First-principles data

Q: What does DFT-PBEsol give for AlB₃N₂P₂ (space group Cm)?
A: The electron effective mass m* is 0.46 m₀.

Task: estimate the MACE-MPA-0 (machine-learned potential) result for AuCuSnBi (space group P2/m) (uniaxially strained by -0.8% along [010]).
Answer: volume per atom 22.8 Å3/atom

Q: What does DFT-PBEsol give for TiCo₂NiSi₂ (space group Pmc2₁) (uniaxially strained by +3% along [100])?
A: The electronic density of states near the Fermi level (within about 0.4 eV) is 0.713 states/eV per atom, the energy relative to the unstrained structure is 4.841 meV atom⁻¹ and the applied uniaxial stress (σ > 0 for tension) is 4.757 GPa.

Q: What does DFT-PBE give for PbNbCSn (space group P3m1) (3 GPa)?
A: The a-axis length is 3.385 Å, the D_calc is 8.608 g/cm^3, the average nearest-neighbor distance is 2.298 Å, the minimum first-shell distance around Nb is 1.984 Å, the maximum first-shell Nb–neighbour separation r_max is 1.984 Å and the volumetric strain is -6.285 %.

Task: estimate the DFT-PBE result for HfSiO4 (space group F-43m) (-2.25% biaxial strain in the (001) plane).
Answer: energy relative to the unstrained structure 5.745 meV atom⁻¹ and mean in-plane normal stress in the tension-positive convention -1.692 GPa

Q: What does PW91 give for B₇P₃Sb₄ (space group R3m)?
A: The volume per atom is 15.8 Å3/atom.

Q: What does SevenNet-l3i5 (machine-learned potential) give for MnP-type NiSi (12 GPa)?
A: The volume per atom is 11.5 Å3/atom.
As measured, NiSi (Pnma) at ambient pressure has a volume of 12.15 Å³/atom (diffraction).

Q: What does DFT (r2SCAN) give for La2Y2Lu2O9 (space group P3m1) (+2.4% uniaxial strain along [0001], other dimensions held) (remark: doubtful)?
A: The reciprocal of the direction-averaged inverse hole effective mass is 7.195 m₀.